Mg2PtAg (Cmmm) / PET-MAD-S 1.6 (machine-learned potential) (remark: without LO-TO splitting) / highest Γ-point phonon frequency 285 cm-1
3R-molybdenum disulphide, +3% uniaxial strain along [11-20], other dimensions held / rev-vdW-DF2 (remark: without LO-TO splitting) / highest Γ-point phonon frequency 449 cm-1; vs observed: unstrained MoS2 (P63/mmc): highest zone-centre phonon = 470 cm⁻¹ (300 K, infrared reflectivity)